With MACE-MPA-0 (machine-learned potential), we obtain for Fe2AsBr (R3m) (remark: not the ground state; doubtful: it relaxed to a cell whose proportions differ from the given one's by over 8%; without LO-TO splitting) a highest-frequency Γ mode without LO–TO splitting of 208 1/cm.

Calculations on Ba2SnBi2 (Ibam) with r2SCAN yield a density of states within about 0.2 eV of the Fermi energy of 0.333 states/eV per atom.

Calculations on V3In intermetallic (Cmcm) with r2SCAN yield a B0 of 142 GPa.

Calculations on SrHfN2O8 (P-3) with r2SCAN yield a median energy of optical transitions of 10.26 eV.

With r2SCAN+D4, we obtain for C8H7BrO2 (P-1) (2 GPa) (remark: doubtful) a mh* (harmonic average over directions) of 2.400 m_e.

Calculations on the lithium gallium nitride Li3GaN2 (Ia-3) ((110) plane strained biaxially by -3%, remaining dimensions unchanged) with r2SCAN yield a static dielectric constant ε0 of 10.

With PBEsol, we obtain for ordered Ge0.5Si3.5C (Imm2) (1.5 GPa) a longest C bond length in the first coordination shell of 1.995 Å and a ΔV/V0 of -1.589 %.

In experiments on Mg2PN3 (Cmc21), the volume is 10.87 Å³/atom (diffraction). With HSE06, we obtain for Mg2PN3 (Cmc21) a volume of 11 Å³/atom.